## InBa3S4Cl [I4/mcm, tetragonal]
BEEF-vdW results
volume per atom: 29.3 Å³ per atom
lab value: volume 27.93 Å³/atom (296 K, diffraction)

## SrMn2As2 [P-3m1]
vdW-DF2 results
volume per atom: 24.4 Å³ per atom

## HgF2 [Fm-3m, cubic]
DFT (r2SCAN) results
volume per atom: 14.2 Å³ per atom
lab value: volume 14.17 Å³/atom (diffraction)

## ErCl3 [C2/m, monoclinic]
DFT (r2SCAN) results
volume per atom: 31.1 Å³ per atom

## dioptase (CuSiO3·H2O)
vdW-DF2 results
volume per atom: 10.7 Å³ per atom
lab value: volume 9.34 Å³/atom (diffraction)

## cubic Cu3N
HSEsol results
volume per atom: 13.4 Å³ per atom
lab value: volume 13.87 Å³/atom (diffraction)

## V2Ba3O8 [R-3m, rhombohedral]
DFT (PBE) results
volume per atom: 16.3 Å³ per atom
lab value: volume 15.79 Å³/atom (diffraction)

## tetragonal CeC2
vdW-DF2 results
volume per atom: 17.0 Å³ per atom
lab value: volume 16.21 Å³/atom (diffraction)

## ZrS3 [P21/m]
BLYP results
remark: it relaxed far from the starting structure
volume per atom: 35.5 Å³ per atom

## rock-salt TmAs [Fm-3m]
OFR2 results
volume per atom: 22.8 Å³ per atom
lab value: volume 23.28 Å³/atom (diffraction)

## La2O2Te [I4/mmm, tetragonal]
AM05 results
volume per atom: 21.7 Å³ per atom
lab value: volume 22.26 Å³/atom (diffraction)

## SmBiW2O9 [Pnma]
hybrid DFT (HSE06) results
volume per atom: 14.2 Å³ per atom
lab value: volume 14.09 Å³/atom (293 K, diffraction)

## L21 GaHfNi2
DFT (r2SCAN) results
volume per atom: 13.6 Å³ per atom
lab value: volume 13.81 Å³/atom (diffraction)

## layered perovskite TiSr2O4
PBE+D3 results
volume per atom: 13.6 Å³ per atom
lab value: volume 13.58 Å³/atom (diffraction)

## chalcopyrite CdSiAs2 [I-42d, tetragonal]
r²SCAN+D4 results
volume per atom: 23.7 Å³ per atom

## orthorhombic OsB2
BLYP results
volume per atom: 9.6 Å³ per atom
lab value: volume 9.14 Å³/atom (diffraction)